Calculations on RbCrCl3 in Cmcm, #63 with HSE06 yield a largest atomic moment of 3.44 μB, a magnetisation of 0.00 T and a lead of parallel spins over the best other order of -53 meV per magnetic atom. Calculations on Co5Pt in P-62m with r2SCAN yield a largest atomic moment of 1.99 μB, a magnetisation of 1.60 T, a size of the spin polarisation at Fermi level of 68 % and a lead of parallel spins over the best other order of 165 meV per magnetic atom. With PBE, we obtain for Gd6MnSn2 in P-62m, #189 a largest atomic moment of 7.32 μB, a magnetisation of 1.99 T and a size of the spin polarisation at Fermi level of 16 %. Calculations on MnFeScO4 in Imma, #74 with HSE06 yield a largest atomic moment of 4.04 μB, a magnetisation of 0.00 T and a lead of parallel spins over the best other order of -120 meV per magnetic atom. With r2SCAN+rVV10, we obtain for TiBr2F in P4_2/mmc, #131 (remark: the magnetic order is undecided) a largest atomic moment of 0.68 μB, a magnetisation of 0.13 T and a lead of parallel spins over the best other order of 0.0 meV per magnetic atom. With r2SCAN, we obtain for CsMn4As3 in P4/mmm, #123 a largest atomic moment of 3.99 μB, a magnetisation of 0.00 T and a lead of parallel spins over the best other order of -386 meV per magnetic atom. With PBE, we obtain for CePd2As2 in P4/nmm, #129 a largest atomic moment of 0.85 μB, a magnetisation of 0.00 T, a size of the spin polarisation at Fermi level of 0.0 % and a lead of parallel spins over the best other order of -6 meV per magnetic atom. In experiments on CePd2As2 (tetragonal ThCr2Si2-type, I4/mmm), the saturation moment per atom is 0.4 μB (single crystal, in a saturating field, 2 K, isothermal magnetisation). Calculations on GdSn3 in Pm-3m with r2SCAN yield a largest atomic moment of 7.13 μB, a magnetisation of 0.00 T, a size of the spin polarisation at Fermi level of 0.0 % and a lead of parallel spins over the best other order of -27 meV per magnetic atom. With PBE, we obtain for Ba2PbMnO6 in Fm-3m a largest atomic moment of 2.44 μB, a magnetisation of 0.25 T, a size of the spin polarisation at Fermi level of 100 % and a lead of parallel spins over the best other order of 12 meV per magnetic atom. With r2SCAN+rVV10, we obtain for YTi6Cl16 in P-3m1, #164 (remark: the magnetic order is undecided) a largest atomic moment of 0.73 μB, a magnetisation of 0.02 T, a size of the spin polarisation at Fermi level of 100 % and a lead of parallel spins over the best other order of -11 meV per magnetic atom. With r2SCAN, we obtain for Fe3Ge2Sb in P6/mmm, #191 a largest atomic moment of 2.47 μB, a magnetisation of 0.00 T, a size of the spin polarisation at Fermi level of 0.0 % and a lead of parallel spins over the best other order of -52 meV per magnetic atom. Calculations on MnIBr in P3m1, #156 with r2SCAN+rVV10 yield a largest atomic moment of 4.49 μB, a magnetisation of 0.00 T and a lead of parallel spins over the best other order of -4 meV per magnetic atom.